DFT results

At the HSE06 level, Mg3Sc3Cu2 [P-62m] shows a computed band-gap energy of 0.00 eV. At the GGA-PBEsol level, Ti$_{2}$Ni$_{3}$ [C2/m] (on the lattice of Ti2Au3) (remark: without LO-TO splitting) shows an ω$_{max}$(Γ) of 179 cm-1. At the HSE06 level, Ta$_{5}$TiCN$_{5}$ [P3m1] shows a computed band-gap energy of 0.00 eV. According to GGA-PBEsol, AuZn$_{2}$Ga [R3m] has a ΔE$_{f}$ of -0.07 eV atom⁻¹. At the r2SCAN0 level, Rb$_{4}$H$_{3}$Cl [Pm$\bar{3}$m] (remark: doubtful: it includes the strain energy of another functional's geometry) shows an energy of mixing ΔE$_{mix}$ (reference states: RbCl and RbH, both in space group Fm$\bar{3}$m) of 25.67 meV/atom. According to WC, CsKLi$_{2}$ZrSe$_{4}$ [P2] (remark: doubtful: it includes the strain energy of another functional's geometry) has a ΔE$_{f}$ of -1.29 eV atom⁻¹. At the GGA-PBEsol level, rocksalt InP (-1.5% uniaxial strain along [111]) (remark: without LO-TO splitting) shows an ω$_{max}$(Γ) of 177 cm-1. When unstrained InP (zincblende, F-43m) is measured, the highest zone-centre phonon is 308.2 cm⁻¹ (4.2 K, quoted from earlier work). At the GGA-PBEsol level, hexagonal Na$_{3}$P shows a single-crystal elastic constant C33 of 61.86 GPa, a single-crystal elastic constant C44 of 11.25 GPa, a VRH Poisson's ratio of 0.253, a longitudinal sound speed in the polycrystalline material of 5.081 km/s, an isotropic aggregate V$_{S}$ of 2.920 km/s and a Debye temperature from elastic constants of 339.1 K. At the MACE-MPA-0+D3(BJ) (machine-learned potential) level, AgAlSnTe$_{4}$ [I$\bar{4}$] shows an isotropic shear modulus μ (Hill approximation) of 13.23 GPa, an E$_{VRH}$ of 34.75 GPa, a single-crystal elastic constant C11 of 39.64 GPa, a single-crystal elastic constant C12 of 23.79 GPa, a single-crystal elastic constant C13 of 27.56 GPa and a single-crystal elastic constant C33 of 42.93 GPa. At the PET-OMAD-S (machine-learned potential) level, ordered Cd$_{0.25}$Hg$_{0.5}$Zn$_{0.25}$Te [R3m] shows a single-crystal elastic constant C44 of 11.69 GPa, a VRH Poisson's ratio of 0.354, a longitudinal sound speed in the polycrystalline material of 2.956 km/s, an isotropic aggregate V$_{S}$ of 1.405 km/s and a Debye temperature from elastic constants of 146.9 K. According to MACE-MPA-0 (machine-learned potential), MgZn$_{2}$In$_{2}$O$_{6}$ [R3m] has an isotropic shear modulus μ (Hill approximation) of 45.68 GPa, an E$_{VRH}$ of 122.0 GPa, a single-crystal elastic constant C11 of 198.9 GPa, a single-crystal elastic constant C12 of 123.6 GPa, a single-crystal elastic constant C13 of 74.74 GPa and a single-crystal elastic constant C33 of 178.5 GPa. According to GGA-PBEsol, HP-Bi$_{2}$O$_{3}$ [P31c] (-0.8% biaxial strain in the (10-10) plane) has a low-frequency dielectric constant of 53.2. Experimentally, unstrained Bi2O3 (P21/c) has a static permittivity of 18.2 (298 K, at 2 MHz). At the HISS level, VSb$_{2}$ [I4/mcm] shows a frequency of the lowest Γ-point optical mode (negative values denote imaginary frequencies) of 118.6 cm-1. According to GGA-PBEsol, V$_{2}$Fe$_{3}$Al [P4/mmm] has a single-crystal elastic constant C13 of 152.7 GPa, a single-crystal elastic constant C33 of 377.6 GPa, a single-crystal elastic constant C44 of 112.0 GPa, a largest atomic spin magnetic moment of 0.842 μB, a VRH Poisson's ratio of 0.288 and a longitudinal sound speed in the polycrystalline material of 7.252 km/s. According to HSE06, Hf$_{2}$TiMoN$_{4}$ [P2/m] has a ΔE$_{f}$ of -1.40 eV atom⁻¹. At the PBEsol+D3(BJ) level, LuSbCl$_{6}$ [C2] shows a directionally averaged hole effective mass (harmonic mean) of 1.542 m₀.